DFT results

NbWMoSi6 in I4mm was studied in DFT (LDA) (remark: doubtful: it includes the strain energy of another functional's geometry), where its ΔH_f equals -0.51 eV atom⁻¹.
Within AM05, AgCuCl2 in R3m is found to have a ΔH_f of -0.32 eV atom⁻¹.
Within LAK, cubic YPb₂BiO₆ in #225 (remark: doubtful) is found to have a harmonic mean of the directional hole effective masses of 1.759 mₑ.
In experiments on SrHfO3 (cubic perovskite, Pm-3m), the band gap is 6.1 eV. Within GW (G0W0 from LDA), SrHfO3 in P4mm is found to have a calculated bandgap energy of 5.82 eV.
CoTi2P2Cl2 in Cm was studied in DFT (PBE), where its average DOS within approximately ±0.2 eV of the Fermi level equals 0.790 states/eV per atom.
R8 Ge ((0001) plane strained biaxially by +3%, remaining dimensions unchanged) was studied in Tersoff (force field), where its strain-induced change in total energy equals 50.69 meV per atom and its direction-averaged in-plane stress σ_ip (positive for tension) equals 6.054 GPa.
Within DFT (r2SCAN), orthorhombic AuPb₂Sn₂ in #37 (biaxial ε_∥ = +1%, (001) plane) is found to have an average DOS within approximately ±0.2 eV of the Fermi level of 0.517 states/eV per atom, a strain-induced change in total energy of 0.540 meV per atom and a direction-averaged in-plane stress σ_ip (positive for tension) of 0.394 GPa.
alpha-NaAlO₂ was studied in DFT (r2SCAN) (remark: doubtful), where its harmonic mean of the directional hole effective masses equals 2.272 mₑ.
Within DFT (PBEsol), YBiSbO4Br in I4/mmm (+0.75% biaxial strain in the (001) plane) is found to have a lowest zone-center optical phonon frequency (negative if imaginary) of 61.39 cm^-1.
TiTa2NbC4 in P2/m (+1.6% uniaxial strain along [010]) was studied in DFT (PBE), where its unit-cell edge length a equals 5.429 Å, its unit-cell edge length b equals 3.196 Å, its c lattice constant equals 5.435 Å, its theoretical density equals 10.30 g/cc, its mean nearest-neighbour distance equals 2.216 Å and its smallest first-neighbour distance of carbon equals 2.208 Å.
rhombohedral ZnSnBr₆ in #148 (in the ZnTiBr₆ lattice) was studied in DFT (PBEsol), where its mean nearest-neighbour distance equals 2.571 Å and its Sn-site bond length averaged over the 6 nearest neighbours equals 2.620 Å.
A sheet of VOCl (-2% biaxial strain in its plane) was studied in DFT (r2SCAN), where its magnetic moment per atom equals 0.67 μ_B/atom.
rhombohedral Ga₇AlP₂As₆ in #146 was studied in PET-OMat-S+D3(BJ) (machine-learned potential), where its ΔH_f equals -0.22 eV atom⁻¹.
Within PET-MAD-S 1.6 (machine-learned potential), rhombohedral TlAsF₆ in #148 is found to have a cell volume per atom of 15.2 Å^3/atom.
Within DFT (LDA), LaPtSi in I41md is found to have an average DOS within approximately ±0.2 eV of the Fermi level of 0.657 states/eV per atom.
Within PET-OMat-S (machine-learned potential), hexagonal MoTiC₂ in #187 is found to have a cell volume per atom of 12.0 Å^3/atom.
Within DFT (r2SCAN), MgAg5Cd4 in P4/mmm (-3% biaxial strain in the (110) plane) is found to have a strain perpendicular to the (110) plane of 2.149 %.
Measurements on unstrained ZnSnO3 (R-3) find a = 5.284, c = 14.091 Å (powder, X-ray diffraction). Within DFT (PBEsol), ilmenite-type ZnSnO₃ (biaxial ε_∥ = +3%, (0001) plane) is found to have a unit-cell edge length a of 5.475 Å, a c lattice constant of 13.67 Å, a theoretical density of 6.518 g/cc, a mean nearest-neighbour distance of 2.058 Å, a smallest first-neighbour distance of zinc of 2.053 Å and a maximum first-shell bond length around zinc of 2.344 Å.
Within DFT (PBEsol), rhombohedral FeCo₂Au₄ in #166 is found to have a cell volume per atom of 14.7 Å^3/atom.
Within PBE+D3(BJ), TiW2MoS8 in P3m1 is found to have a cell volume per atom of 17.5 Å^3/atom.
Within DFT (PBE), orthorhombic HoFeGe in #62 is found to have a ΔH_f of -0.51 eV atom⁻¹.
Within DFT (r2SCAN), orthorhombic ordered Sn₀.₅Ge₀.₅N in #46 (biaxial ε_∥ = +0.5%, (001) plane) is found to have a m_e* of 0.26 mₑ.
Within DFT (LDA), hexagonal Pt₄GeV in #187 (biaxial ε_∥ = -2.4%, (0001) plane) is found to have a calculated bandgap energy of 0.00 eV.
Within MACE-MPA-0 (machine-learned potential), D03 Mn₃Ga (ε = +4.5% along [110], all other strain components zero) is found to have a strain-induced change in total energy of 19.35 meV per atom and a uniaxial tensile stress (negative in compression) of 10.69 GPa.
Within DFT (PBE), monoclinic Zn₂ScAl₃O₈ in #8 is found to have a m_e* of 0.36 mₑ.
trigonal Mg₃SSeTe in #156 was studied in HSE03, where its calculated bandgap energy equals 2.06 eV.
Within hybrid DFT (HSE06), trigonal ordered SnSe₁.₂Te₀.₈ in #156 is found to have a calculated bandgap energy of 0.00 eV.
tetragonal ScLuIn₂O₆ in #121 was studied in SevenNet-l3i5+D3(BJ) (machine-learned potential), where its cell volume per atom equals 12.8 Å^3/atom.
spinel MnIn₂O₄ ((001) plane strained biaxially by +1.5%, remaining dimensions unchanged) was studied in hybrid DFT (HSE06), where its magnetic moment per atom equals 0.00 μ_B/atom.
Within DFT (PBE), monoclinic ordered Ga₁.₅Al₀.₅O₃ in #8 is found to have a cell volume per atom of 10.9 Å^3/atom.
Within MACE-MPA-0 (machine-learned potential), Ti2ZrMoS8 in C2/m is found to have a cell volume per atom of 20.2 Å^3/atom.
Within GW (G0W0 from PBE), monoclinic Sr₂PtTeO₆ in #12 is found to have a calculated bandgap energy of 4.14 eV.